First-principles data

With EAM (force field), we obtain for the Ni-Ag-Cu compound NiAgCu$_2$ [No. 160] (+1% uniaxial strain along [0001]) an E(ε) − E(0) of 0.611 meV atom⁻¹ and a tension-positive uniaxial stress of 1.485 GPa.

With DFT (PBE), we obtain for the Mo-Ni-Ga compound Mo$_2$Ni$_9$Ga$_3$ [No. 164] a magnetization M of 0.0 μB per atom.

With MACE-MPA-0 (machine-learned potential), we obtain for WSiGe [No. 153] (-0.75% uniaxial strain along [0001]) (remark: without LO-TO splitting) an ω$_{max}$(Γ) of 339 cm^-1.

With DFT (r2SCAN), we obtain for Ga$_4$Al$_2$P$_5$As [No. 8] (-1% biaxial strain in the (001) plane) a computed VBM–CBM gap of 1.7 eV.

Calculations on strontium zirconium hafnium oxide (Sr$_2$ZrHfO$_6$) [No. 25] with SevenNet-0+D3(BJ) (machine-learned potential) yield a V/N of 14 Å^3/atom.

With PBE+D3(BJ), we obtain for Hg2ZnS2Se [I-4m2] an E$_{form}$ of -0.4 eV per atom.

With DFT (PBE), we obtain for In8SeSTe6 [Cmm2] (-1.5% uniaxial strain along [010]) a cell length a of 7.150 angstrom, a b-axis length of 11.90 angstrom, a lattice parameter c of 12.15 angstrom, a density of 5.768 g/cm3, an avg. NN distance r$_{NN}$ of 2.933 angstrom and a minimum distance from Te to its nearest neighbors of 2.850 angstrom.

With PET-MAD-S 1.6 (machine-learned potential), we obtain for RbTe$_2$Se$_6$ [No. 166] an E$_{form}$ of -0.1 eV per atom.

Calculations on Pd [Fm-3m] with GFN1-xTB (tight binding) yield a V/N of 16 Å^3/atom. In experiments on Pd (Fm-3m), the volume is 14.75 Å³/atom (diffraction).

Calculations on tantalum molybdenum nitride (TaMoN$_2$) [No. 44] with SCAN yield an E$_{form}$ of -0.9 eV per atom.

Calculations on Ti$_3$CN$_2$ [No. 71] (+2.4% biaxial strain in the (010) plane) with DFT (PBEsol) yield a N(E) within ~0.2 eV of E$_F$ of 0.369 states/eV per atom, an E(ε) − E(0) of 21.29 meV atom⁻¹ and a mean in-plane stress σ$_∥$ (positive = tensile) of 14.19 GPa.

With MACE-MPA-0 (machine-learned potential), we obtain for zirconium iron antimonide (Zr$_3$Fe$_4$Sb$_2$) [No. 189] (remark: without LO-TO splitting) an ω$_{max}$(Γ) of 203 cm^-1.